Calculations on Fe2WCSn in P4/mmm (ε_biax = -2% in the (001) plane) with GGA-PBEsol yield a calculated bandgap energy of 0.00 eV.

With GGA-PBEsol, we obtain for Na2TlInBr4 in P2/m (P2/m chemical order, 62% hetero-pairs) an E − E(P2/m order, 46% unlike pairs) of 23.60 meV per atom.

With r2SCAN+rVV10, we obtain for Nb3MoN2 in P3m1 a V/N of 13.3 Å3/atom.

Calculations on Cu6PbO8 in Fm-3m (at 6 GPa) with rMS-RPBEl yield a near-Fermi-level density of states (DOS, window half-width ≈ 0.4 eV) of 0.420 states/eV per atom.

With GGA-PBEsol, we obtain for Fe2CoNi4 in Imm2 a near-Fermi-level density of states (DOS, window half-width ≈ 0.2 eV) of 0.963 states/eV per atom, a DOS spin polarization near EF of -63.76 % and a largest single-site spin moment (m_max) of 2.632 Bohr magnetons.

With r²SCAN, we obtain for ordered Cs0.5K0.5NaTe in P21/m an energy relative to the P4mm ordering of -4.505 meV per atom.

With DSH, we obtain for ordered W0.5Mo0.5S2 in Pmmn a calculated bandgap energy of 1.62 eV. Experiment gives W0.5Mo0.5S2 (alloy, P63/mmc) a band gap of 1.4 eV (photoluminescence at ambient conditions).

With GGA-PBEsol, we obtain for TaCo3 in I4/mmm (on the lattice of TaIr3) a near-Fermi-level density of states (DOS, window half-width ≈ 0.2 eV) of 1.254 states/eV per atom, a DOS spin polarization near EF of -70.91 %, an arithmetic mean of the Voigt and Reuss shear moduli of 47.78 GPa, a Hill Young's modulus EH of 115.1 GPa, a second-order elastic constant C11 of 115.4 GPa and a second-order elastic constant C12 of 49.52 GPa.

With GGA-PBEsol, we obtain for TaNb5P6 in Amm2 a V/N of 15.5 Å3/atom.

Calculations on In2BP2As in I-4m2 with r²SCAN yield a Debye temperature ΘD from the average sound velocity of 337.5 K.

With SCAN, we obtain for Na2GaH5 in P4/mmm (lattice fixed to that of Na2AlH5) a calculated bandgap energy of 0.78 eV.

Calculations on TaMnCo2 in P4/mmm (spins 120° spiral) with GGA-PBEsol yield a V/N of 11.9 Å3/atom.

Calculations on NbAl6 in C2/m (under uniaxial strain of -0.8% in the [001] direction) with PBEsol+DMFT yield a largest long-lived d-shell local moment in the paramagnetic state of 0.113 Bohr magnetons, a largest instantaneous d-electron local moment of 1.737 Bohr magnetons and a quasi-particle mass in units of the bare band mass of 1.038.

With r²SCAN, we obtain for ordered Li0.5Na0.5BiTi2O6 in Amm2 an E_f of -2.68 eV atom⁻¹.

Calculations on Zr2FeAu in Pmc21 with GGA-PBEsol yield a near-Fermi-level density of states (DOS, window half-width ≈ 0.2 eV) of 0.912 states/eV per atom.

With optB86b-vdW+SOC, we obtain for MnFe5Al4 in P4/mmm a near-Fermi-level density of states (DOS, window half-width ≈ 0.2 eV) of 1.098 states/eV per atom, a largest single-site spin moment (m_max) of 1.775 Bohr magnetons and a highest atom-resolved orbital moment mL in absolute value of 0.039 Bohr magnetons.